DFT results

r2SCAN+U gives monoclinic yttrium nickelate perovskite a magnetic moment of 0.20 μB/atom.
Measurements on Ta3N5 (Cmcm) find a volume of 12.82 Å³/atom (diffraction). r2SCAN+rVV10 predicts that Ta3N5 [Cmcm] has an average volume per atom of 12.7 A^3/atom.
HSE06 hybrid DFT gives KCu7Mn4Ge4Se16 [P1] a magnetic moment of 0.00 μB/atom.
r2SCAN meta-GGA predicts that the Fe-Cu-Al compound FeCu2Al2 [I4/mmm, #139] (no spin) has a formation energy per atom of -0.21 eV per atom.
vdW-DF-cx predicts that W2Si [P4/nmm] has a formation energy per atom of -0.18 eV per atom.
r2SCAN meta-GGA predicts that Ca2ZnAl2Si3 [P3m1] has a magnetic moment of 0.00 μB/atom.
r2SCAN+U+rVV10 predicts that the (010) face of MoSiO5 [P2/c, #13] has a specific surface energy of 0.32 J/m^2.
r2SCAN meta-GGA predicts that cadmium metagermanate perovskite [Pnma, #62] has a theoretical E_g of 1.92 eV.
r2SCAN meta-GGA predicts that the barium titanium tantalum oxide Ba2TiTaO6 [Fm-3m, #225] has a formation energy per atom of -3.33 eV per atom.
HSE06 hybrid DFT gives the platinum titanium sulfide PtTiS4 [P3m1, #156] a theoretical minimum direct energy gap of 1.26 eV and a theoretical E_gap with SO coupling of 0.97 eV.
r2SCAN+U predicts that FeHf(BO3)2 [P-1] has a theoretical E_g of 3.30 eV.
r2SCAN+U+rVV10 predicts that TiMoSiO4(PO4)2 [P-1, #2] has a D_calc of 3.10 g/cm3.
As measured, OsAsS (P21/c) has a band gap of 1.3 eV (powder, 300 K, optical). HSE06 hybrid DFT predicts that arsenopyrite-type OsAsS has a theoretical minimum direct energy gap of 2.16 eV and a theoretical E_gap with SO coupling of 1.74 eV.
r2SCAN+U gives the yttrium molybdenum oxide YMoO3 [Pnma, #62] a compression modulus of 186 GPa.
r2SCAN meta-GGA gives the vanadium sulfide V17S32 [P-1, #2] a formation energy per atom of -1.07 eV per atom.
r2SCAN meta-GGA predicts that the gallium iridium oxide GaIr2O6 [Cmmm, #65] has an average volume per atom of 10.5 A^3/atom.